DFT results

PET-MAD-S 1.6 (machine-learned potential) run on LaScOs (P4/nmm, #129) (remark: doubtful: it relaxed to a cell whose proportions differ from the given one's by over 8%) finished: elastic constant C44 = 21.90 GPa, Poisson's ratio (Hill average) = 0.373, longitudinal speed of sound in a polycrystal = 3.529 km/s, transverse speed of sound in a polycrystal = 1.589 km/s, elastic Debye temperature = 187.8 K
PBEsol run on Ag2CdPbS4 (I-42m) finished: elastic constant C44 = 21.50 GPa, Poisson's ratio (Hill average) = 0.391, longitudinal speed of sound in a polycrystal = 3.720 km/s, transverse speed of sound in a polycrystal = 1.573 km/s, elastic Debye temperature = 182.2 K
PBEsol run on MnNb (Pm-3m, #221) finished: elastic constant C44 = 66.06 GPa, Poisson's ratio (Hill average) = 0.324, longitudinal speed of sound in a polycrystal = 6.452 km/s, transverse speed of sound in a polycrystal = 3.295 km/s, elastic Debye temperature = 457.5 K
PET-OMat-S (machine-learned potential) run on ZrTaRu (I4mm, #107) finished: elastic constant C44 = 91.20 GPa, Poisson's ratio (Hill average) = 0.305, longitudinal speed of sound in a polycrystal = 5.002 km/s, transverse speed of sound in a polycrystal = 2.651 km/s, elastic Debye temperature = 337.1 K
r²SCAN run on CaAuP (P6₃/mmc, #194) finished: elastic constant C44 = 30.82 GPa, Poisson's ratio (Hill average) = 0.284, longitudinal speed of sound in a polycrystal = 4.265 km/s, transverse speed of sound in a polycrystal = 2.342 km/s, elastic Debye temperature = 282.5 K
PET-OMAD-S (machine-learned potential) run on BeGeN2 (I-42d) finished: elastic constant C44 = 185.4 GPa, Poisson's ratio (Hill average) = 0.210, longitudinal speed of sound in a polycrystal = 8.799 km/s, transverse speed of sound in a polycrystal = 5.330 km/s, elastic Debye temperature = 837.4 K
PBEsol run on In₄Ga₃N₇ (R3m, #160) finished: elastic constant C44 = 54.14 GPa, Poisson's ratio (Hill average) = 0.311, Vickers hardness (empirical estimate) = 9.840 GPa, longitudinal speed of sound in a polycrystal = 5.986 km/s, transverse speed of sound in a polycrystal = 3.134 km/s, elastic Debye temperature = 436.1 K
Stillinger-Weber (force field) run on Hg2Zn5S4Se3 (R3m) finished: elastic constant C44 = 26.44 GPa, Poisson's ratio (Hill average) = 0.334, longitudinal speed of sound in a polycrystal = 4.415 km/s, transverse speed of sound in a polycrystal = 2.202 km/s, elastic Debye temperature = 260.4 K
PET-OMat-S (machine-learned potential) run on MgSc₂SiO₆ (R-3, #148) finished: elastic constant C44 = 73.65 GPa, Poisson's ratio (Hill average) = 0.242, longitudinal speed of sound in a polycrystal = 8.103 km/s, transverse speed of sound in a polycrystal = 4.725 km/s, elastic Debye temperature = 720.0 K
PET-MAD-S 1.6 (machine-learned potential) run on HfCdZn₄ (P4/mmm, #123) finished: elastic constant C44 = 37.77 GPa, Poisson's ratio (Hill average) = 0.361, longitudinal speed of sound in a polycrystal = 3.592 km/s, transverse speed of sound in a polycrystal = 1.677 km/s, elastic Debye temperature = 221.2 K
PBEsol run on MgTiIrIn (F-43m, #216) finished: elastic constant C44 = 80.34 GPa, Poisson's ratio (Hill average) = 0.366
LDA run on B2 ScZn finished: elastic constant C44 = 76.28 GPa, Poisson's ratio (Hill average) = 0.273, longitudinal speed of sound in a polycrystal = 5.439 km/s, transverse speed of sound in a polycrystal = 3.038 km/s, elastic Debye temperature = 389.8 K
LDA run on Rb₃SeO₄H (P-43m, #215) finished: elastic constant C44 = 17.04 GPa, Poisson's ratio (Hill average) = 0.303, longitudinal speed of sound in a polycrystal = 3.740 km/s, transverse speed of sound in a polycrystal = 1.988 km/s, elastic Debye temperature = 242.4 K
PET-OMat-S (machine-learned potential) run on IrRh2Ga3 (P4/mmm) finished: elastic constant C44 = 69.11 GPa, Poisson's ratio (Hill average) = 0.362, longitudinal speed of sound in a polycrystal = 4.701 km/s, transverse speed of sound in a polycrystal = 2.185 km/s, elastic Debye temperature = 303.1 K
EAM (force field) run on Ti₃MoAl₂ (P-3m1, #164) finished: elastic constant C44 = 24.77 GPa, Poisson's ratio (Hill average) = 0.365, longitudinal speed of sound in a polycrystal = 5.612 km/s, transverse speed of sound in a polycrystal = 2.587 km/s, elastic Debye temperature = 333.0 K
SevenNet-l3i5 (machine-learned potential) run on Ca2Ag3Sn (R-3m) finished: elastic constant C44 = 13.36 GPa, Poisson's ratio (Hill average) = 0.346, longitudinal speed of sound in a polycrystal = 3.404 km/s, transverse speed of sound in a polycrystal = 1.651 km/s, elastic Debye temperature = 192.2 K
HSE06 run on PdSn2 (Fm-3m) finished: elastic constant C44 = 23.43 GPa, Poisson's ratio (Hill average) = 0.378, longitudinal speed of sound in a polycrystal = 3.809 km/s, transverse speed of sound in a polycrystal = 1.686 km/s, elastic Debye temperature = 200.7 K; vs expt.: PdSn2 (tetragonal, I41/acd): Debye temperature = 172.2 K (calorimetric, low-temperature heat capacity)
PET-OMat-S+D3(BJ) (machine-learned potential) run on Bi₂O₂BrI (P4mm, #99) finished: elastic constant C44 = 10.49 GPa, Poisson's ratio (Hill average) = 0.276
PET-MAD-S 1.6 (machine-learned potential) run on Cd₅HgSSe₅ (R3, #146) finished: elastic constant C44 = 11.94 GPa, Poisson's ratio (Hill average) = 0.367, longitudinal speed of sound in a polycrystal = 3.434 km/s, transverse speed of sound in a polycrystal = 1.573 km/s, elastic Debye temperature = 173.0 K
MACE-MPA-0 (machine-learned potential) run on Mg₂Zr₂Cd (I4/mmm, #139) finished: elastic constant C44 = 60.36 GPa, Poisson's ratio (Hill average) = 0.301, longitudinal speed of sound in a polycrystal = 4.367 km/s, transverse speed of sound in a polycrystal = 2.330 km/s, elastic Debye temperature = 277.1 K
PET-OMat-S (machine-learned potential) run on Mg4PdGa (I422) finished: elastic constant C44 = 30.30 GPa, Poisson's ratio (Hill average) = 0.321
PBEsol run on Au2HgSiTe4 (I-42m) finished: elastic constant C44 = 24.33 GPa, Poisson's ratio (Hill average) = 0.369, longitudinal speed of sound in a polycrystal = 3.118 km/s, transverse speed of sound in a polycrystal = 1.419 km/s, elastic Debye temperature = 152.8 K
PET-MAD-S 1.6 (machine-learned potential) run on PbGe₇ (P3m1, #156) finished: elastic constant C44 = 26.25 GPa, Poisson's ratio (Hill average) = 0.266, longitudinal speed of sound in a polycrystal = 4.009 km/s, transverse speed of sound in a polycrystal = 2.265 km/s, elastic Debye temperature = 255.5 K
PBEsol run on ScHfIrAg (F-43m, #216) finished: elastic constant C44 = 57.58 GPa, Drude plasma energy (mean over directions) = 4.449 eV, resistivity times mean free path, ρλ (mean over directions) = 10.64 10⁻¹⁶ Ω m², Poisson's ratio (Hill average) = 0.380, longitudinal speed of sound in a polycrystal = 4.137 km/s, transverse speed of sound in a polycrystal = 1.819 km/s
PET-OMAD-S (machine-learned potential) run on Sr₂NF (R-3m, #166) finished: elastic constant C44 = 35.04 GPa, Poisson's ratio (Hill average) = 0.196, longitudinal speed of sound in a polycrystal = 4.818 km/s, transverse speed of sound in a polycrystal = 2.964 km/s, elastic Debye temperature = 369.0 K
PBEsol run on PbCdSeTe (R3m, #160) finished: elastic constant C44 = 26.58 GPa, Poisson's ratio (Hill average) = 0.327, longitudinal speed of sound in a polycrystal = 3.272 km/s, transverse speed of sound in a polycrystal = 1.659 km/s, elastic Debye temperature = 183.2 K
SevenNet-0 (machine-learned potential) run on WCo₂Ni (I4/mmm, #139) finished: elastic constant C44 = 120.0 GPa, Poisson's ratio (Hill average) = 0.366, longitudinal speed of sound in a polycrystal = 5.148 km/s, transverse speed of sound in a polycrystal = 2.367 km/s, elastic Debye temperature = 348.3 K
PET-MAD-S 1.6+D3(BJ) (machine-learned potential) run on Rb₂CdF₂Cl₂ (I4/mmm, #139) finished: elastic constant C44 = 8.66 GPa, Poisson's ratio (Hill average) = 0.289, longitudinal speed of sound in a polycrystal = 3.635 km/s, transverse speed of sound in a polycrystal = 1.981 km/s, elastic Debye temperature = 230.5 K
MACE-MPA-0+D3(BJ) (machine-learned potential) run on AuBGeO4 (I-4) finished: elastic constant C44 = 37.02 GPa, Poisson's ratio (Hill average) = 0.373
PBEsol run on In₃GaAs₃Sb (R3m, #160) finished: elastic constant C44 = 24.00 GPa, Poisson's ratio (Hill average) = 0.285, Vickers hardness (empirical estimate) = 4.130 GPa, longitudinal speed of sound in a polycrystal = 4.037 km/s, transverse speed of sound in a polycrystal = 2.213 km/s, elastic Debye temperature = 241.2 K
PBEsol run on In₄AlAs₅ (I-4m2, #119) finished: elastic constant C44 = 37.47 GPa, Poisson's ratio (Hill average) = 0.291, Vickers hardness (empirical estimate) = 4.289 GPa, longitudinal speed of sound in a polycrystal = 4.265 km/s, transverse speed of sound in a polycrystal = 2.317 km/s, elastic Debye temperature = 256.5 K
PET-OMAD-S+D3(BJ) (machine-learned potential) run on ScInN₂ (I4₁/amd, #141) finished: elastic constant C44 = 133.8 GPa, Poisson's ratio (Hill average) = 0.246, longitudinal speed of sound in a polycrystal = 7.200 km/s, transverse speed of sound in a polycrystal = 4.181 km/s, elastic Debye temperature = 610.0 K